compound, space group, functional, total magnetic moment per atom [μB per atom], expt.
Heusler Co2TaAl, -, DFT-PBE, 0.50, saturation moment per atom 0.375 μB
La4Cu2O4S3, I4/mmm, r2SCAN+rVV10, 0.00, -
Au2ZrAl, Fm-3m, DFT-r2SCAN, 0.00, -
BaRh2SnSb, I4mm, DFT-r2SCAN, 0.12, -
YNiZn, Pnma, DFT-PBE, 0.00, -
Hf4Os5Sn, R-3m, DFT-r2SCAN, 0.00, -
dolomite-type SrSn(BO3)2, -, DFT-r2SCAN, 0.00, -
PtSi2O6, C2/m, r2SCAN+rVV10, 0.00, -
orthorhombic gallium ferrite, -, DFT-r2SCAN, 0.00, "saturation moment per atom 0.09 μB (orthorhombic Pc2_1n, ceramic, 5 K, vibrating sample magnetometry)"
Mn5Cl8, P-3m1, r2SCAN+U+rVV10, 0.38, -
K2SrSn4, Cmc21, DFT-r2SCAN, 0.00, -
CsAg2VS4, I-42m, DFT-PBE, 0.00, -